{"compound": "BaTi3O6", "space_group": "P4/mmm", "method": "PBE+U", "largest local spin magnetic moment μ_spin [Bohr magnetons]": 1.795}
{"compound": "TiHfCaBaO6", "space_group": "F-43m", "method": "r2SCAN", "mh* (harmonic average over directions) [mₑ]": 1.237}
{"compound": "NbTaN2", "space_group": "P-6m2", "method": "rev-vdW-DF2", "average volume per atom [Å^3/atom]": 10.8}
{"compound": "cubic HgTe", "space_group": "F-43m", "method": "BLYP+D3(BJ)", "average volume per atom [Å^3/atom]": 34.3, "experiment": "volume = 34.01 Å³/atom (diffraction)"}
{"compound": "TaGe2Sb", "space_group": "R3m", "system": "(0001)-plane biaxial strain: +3%", "method": "r2SCAN+rVV10", "average volume per atom [Å^3/atom]": 21.5}
{"compound": "PbSn4Ge3", "space_group": "Pm", "system": "+1.5% shear deformation between [010] and [001]", "method": "PBEsol", "average distance from each atom to its closest neighbor [Å]": 2.620, "minimum first-shell coordination distance d_min of Ge [Å]": 2.483, "maximum distance from Ge to its first-shell neighbors [Å]": 2.704}
{"compound": "CoRhFe2", "space_group": "Cmmm", "system": "(100)-plane biaxial strain: +1%", "method": "PW91", "net magnetization [μB/atom]": 2.09}
{"compound": "Mo9PtNiCu", "space_group": "P4mm", "method": "PBEsol", "average volume per atom [Å^3/atom]": 14.5}
{"compound": "Au2Ga2SSe3", "space_group": "P3m1", "system": "on the lattice of In2Ga2SSe3", "method": "LDA", "density of states within about 0.2 eV of the Fermi energy [states/eV per atom]": 0.545}
{"compound": "TiBrCl", "space_group": "F-43m", "method": "PBE", "average volume per atom [Å^3/atom]": 22.6}
{"compound": "rock-salt SrO", "space_group": "Fm-3m", "method": "PBE", "me* [mₑ]": 0.52, "experiment": "electron mass = 0.77 m_e (polaron, Hall mobility)"}
{"compound": "CrMoO6", "space_group": "Pm", "method": "PBE+D3(BJ)", "remark": "doubtful", "mh* (harmonic average over directions) [mₑ]": 2.197}